ordered Ge₀.₅Si₀.₅O₂ [C2/m, no. 12], under 6 GPa | HSE06@PBE | calculated band gap: 5.3 eV
half-Heusler NiScSb | PBEsol+U | calculated band gap: 0.0 eV [observed: band gap 0.38 eV (Arrhenius fit of resistivity)]
Mo2SSe3 [P-6m2], -1.5% biaxial strain in the (0001) plane, other dimensions held | PBE | calculated band gap: 0.4 eV
AlB₂N₃ [P-6m2, no. 187] | HSE06 (remark: doubtful: the step to a band edge, which was taken from another method's bands, may not hold here) | calculated band gap: 0.0 eV
spinel magnesium orthogermanate, (110) plane strained biaxially by -1% | HSE06@PBE | calculated band gap: 5.2 eV [observed: Mg2GeO4 (spinel, Fd-3m): optical gap 5.1 eV (film, spectroscopic ellipsometry)]
CuAl [R-3m, no. 166], +0.5% uniaxial deformation along [0001] | AM05 | calculated band gap: 0.0 eV [observed: unstrained CuAl (C2/m): band gap 0 eV (metallic, no gap)]
RuPbP₂ [R3m, no. 160] | PBEsol | calculated band gap: 0.0 eV
Pr2O3 [P-3m1], +1% uniaxial strain along [0001] | MS2 | calculated band gap: 0.3 eV [observed: unstrained Pr2O3 (P-3m1): band gap 3.9 eV (single crystal, optical absorption edge)]